Simulation summary

## MoRu3Al2 (P4/mmm, No. 123)
optPBE-vdW results
volume per atom: 14.1 Å3/atom

## zinc telluride
DFT (LDA) results
volume per atom: 27.3 Å3/atom
lab value: volume 28.22 Å³/atom (diffraction)